First-principles data

| Formula | Space group | Case | Theory | Remark | Result | observed |
|---|---|---|---|---|---|---|
| TiTaCo3Al3 | P-4m2, No. 115 | - | PET-OMat-S (machine-learned potential) | - | B0 148 GPa | - |
| ordered Hg0.25Zn0.75S | P3m1, No. 156 | - | HSE06@PBE | - | calculated lowest direct band-gap energy E_dir 1.923 eV | - |
| MoSSe | P63mc | +0.8% biaxial strain in the (0001) plane | rev-vdW-DF2 | without LO-TO splitting | top zone-centre optical mode 424 1/cm | MoSSe (Janus 2H-type monolayer, P3m1): highest zone-centre phonon = 444 cm⁻¹ (monolayer, 10 K, Raman) |
| Cu3Au-type Pt3Mn | - | - | PBEsol | - | volume 14.5 Å3/atom | volume = 14.80 Å³/atom (diffraction) |
| BaMg2P2 | P-3m1, No. 164 | (0001) biaxial strain, ε = +2.25% | PBEsol | - | ε(0) 16.1 | - |
| LaBi3O8 | Cm, No. 8 | - | LDA | doubtful: it includes the strain energy of another functional's geometry | formation energy from the elements -1.52 eV per atom | - |
| ordered In0.5Ga0.5S0.25Se0.75 | P3m1, No. 156 | - | HSEsol | - | calculated electronic band gap 1.28 eV | - |
| GeTi3O8 | R3m | +2.4% biaxial strain in the (0001) plane | PET-OMAD-S (machine-learned potential) | - | volume 23.8 Å3/atom | - |
| ZrWSiN | R3m, No. 160 | - | PET-OMat-S (machine-learned potential) | - | elastic modulus C44 21.65 GPa; Hill-averaged Poisson ratio 0.447; longitudinal sound velocity vl (polycrystalline) 4.588 km/s; transverse elastic wave velocity in the polycrystal 1.417 km/s; Debye temperature from elastic constants 197.3 K | - |
| ordered MgSn0.5Ge0.5O3 | R3, No. 146 | - | PBE | - | volume 10.9 Å3/atom | - |
| Ru3Ir5 | Amm2, No. 38 | - | PET-OMat-S (machine-learned potential) | - | volume 14.2 Å3/atom | - |
| Sn2CSi5 | Cmm2, No. 35 | - | r2SCAN | - | volume 20.4 Å3/atom | - |
| PbSi4C5 | R3m, No. 160 | (0001) biaxial strain, ε = -1.2% | GFN1-xTB (tight binding) | - | volume 12.1 Å3/atom | - |
| rock-salt LiBr | Fm-3m | - | SCAN | - | volume 20.6 Å3/atom | volume = 20.81 Å³/atom (diffraction) |
| YAlInN3 | P3m1, No. 156 | - | PBEsol | - | frequency of the lowest Γ-point optical mode (negative values denote imaginary frequencies) 105.6 1/cm; ε∞ (isotropic average) 8.358; polarization-averaged long-wavelength refractive index 2.891 | - |
| KB2C6 | Amm2, No. 38 | - | PBE+D3 | - | density of states N(E) averaged over approximately EF ± 0.2 eV 0.228 states/eV per atom | - |
| HfNb2WN4 | Pmm2, No. 25 | +1.5% (001) biaxial strain, out-of-plane dimension fixed | PBE | - | density of states N(E) averaged over approximately EF ± 0.2 eV 0.198 states/eV per atom | - |
| Ba2ZrSnO6 | P4/mmm | - | PBE | - | volume 15.2 Å3/atom | - |
| copper(II) iodide | - | isolated sheet | r²SCAN+rVV10 | - | calculated electronic band gap 0.00 eV | - |
| Li4Nb3Mn3Te2O16 | Cm, No. 8 | - | HSE06 | not the ground state | magnetization M 0.50 μB per atom | - |
| ordered AlAs0.5Sb0.5 | P4/mmm, No. 123 | under 2 GPa | r2SCAN | doubtful | mean carrier speed at the Fermi energy 6.141 10⁵ m/s | - |
| BaPd2P2 | I4/mmm, No. 139 | initial space group I4/mmm | MACE-MPA-0 (machine-learned potential) | - | formation energy from the elements -0.76 eV per atom | - |
| WSeTe | - | isolated sheet, uniaxial Δa/a0 = +6%, with a the shortest lattice vector | r2SCAN | doubtful | density of states N(E) averaged over approximately EF ± 0.2 eV 0.097 states/eV per atom | - |
| TiZr2TaSi4 | Pmm2 | - | revPBE | - | calculated electronic band gap 0.00 eV | - |